Calculated properties

Nb3SnC (Cmcm) / EV93 / calculated VBM–CBM gap: 0.0 eV
rhombohedral Lu6MoO12, on the lattice of Y6MoO12 / hybrid DFT (HSE06) / calculated VBM–CBM gap: 3.7 eV
orthorhombic AgCNS (Pnnm), -2% uniaxial strain along [001] / hybrid DFT (HSE06) / calculated VBM–CBM gap: 3.6 eV; vs observed: AgCNS (C2/c): band gap 3.4 eV (powder, nanostructure, diffuse reflectance)
Ge4Si7C (#156) / HISS / calculated VBM–CBM gap: 0.2 eV
C20H28Br2O4 (P21/c) / HSEsol / calculated VBM–CBM gap: 5.0 eV
BaAlO3 (#221) / DFT (PBEsol) / calculated VBM–CBM gap: 0.0 eV
SnPt2STe4Se (#8), +1.5% shear strain between [001] and [010] / r²SCAN+D3(BJ) / calculated VBM–CBM gap: 0.0 eV
B8 MgTe, +0.5% uniaxial strain along [1-100] / hybrid DFT (HSE06) / calculated VBM–CBM gap: 1.5 eV; vs observed: unstrained MgTe (zincblende, F-43m): band gap 3.4 eV (direct, low temperature)